| Compound | Symmetry | System | experimental value | Method | Result |
|---|---|---|---|---|---|
| SnMoO4F2 | Pmmm | at 2 GPa | - | GGA-PBE | density of states N(E) averaged over approximately E_F ± 0.2 eV 0.236 states/eV per atom |
| In2Ga2N3As | Pm | - | - | GFN1-xTB (tight binding) | Hill-averaged shear modulus G_H 28.06 GPa; modulus of elasticity (Hill average) 75.00 GPa; ν_H 0.337; calculated Vickers hardness (empirical relation) 4.237 GPa; longitudinal sound speed in the polycrystalline material 4.376 km s⁻¹; isotropic aggregate V_S 2.172 km s⁻¹ |
| GeSi2 | C2/m | uniaxially strained by +3% along [100], zero transverse strain | - | Tersoff (force field) | total energy per atom referenced to zero strain 9.541 meV per atom; σ (uniaxial, tension positive) 4.813 GPa |
| BN | P-6m2 | initial structure: P-6m2 | BN (F-43m): volume = 5.91 Å³/atom (diffraction) | GFN1-xTB (tight binding) | V/N 9.3 Å³/atom |